DFT results

With r2SCAN+rVV10, we obtain for Sn3S5Te in P31m, No. 157 a calculated band gap of 1.22 eV.
Calculations on Cd3S2Te in I-4m2, No. 119 with GGA-PBEsol yield a lowest Γ-point phonon frequency excluding acoustic modes (imaginary reported as negative) of 37.83 cm-1, an average lattice thermal conductivity at 300 K of 4.492 W/m-K, a κph(300 K) perpendicular to the c axis of 5.164 W/m-K and an isotopically pure lattice thermal conductivity κ_pure at 300 K, averaged over x, y and z of 4.574 W/m-K.
Calculations on Sr2OIBr in Ima2, No. 46 with DSH yield a calculated band gap of 6.11 eV.
With PET-OMat-S (machine-learned potential), we obtain for Pt2Mo in Immm, No. 71 (uniaxially strained by -1.5% along [100], zero transverse strain) a strain energy per atom of 4.820 meV/atom and an axial stress under uniaxial loading (tensile positive) of -6.837 GPa.
With GFN1-xTB (tight binding), we obtain for GaAl3P2As2 in Amm2, No. 38 ([100] axis strained uniaxially by +1.6%) a mean atomic volume of 21.9 Å^3/atom.
Calculations on InCu3 in I4/mmm, No. 139 with GGA-PBEsol yield a lowest Γ-point phonon frequency excluding acoustic modes (imaginary reported as negative) of 107.1 cm-1, an ab-plane electron-phonon resistivity at 300 K of 4.090 micro-ohm cm, a ρc (phonon-limited, 300 K) of 4.657 micro-ohm cm, an electron-phonon coupling parameter of 0.292 and an electron mean free path at 300 K of 18.42 nm.
With PET-MAD-S 1.6 (machine-learned potential), we obtain for rock salt indium(III) arsenide in Fm-3m, No. 225 ([110] axis strained uniaxially by -3%) a mean atomic volume of 22.7 Å^3/atom. When unstrained InAs (F-43m) is measured, the volume is 27.79 Å³/atom (diffraction).
Calculations on B19 AuTi ((001) plane strained biaxially by +0.5%) with PET-OMat-S (machine-learned potential) yield a lowest Γ-point phonon frequency excluding acoustic modes (imaginary reported as negative) of 68.14 cm-1.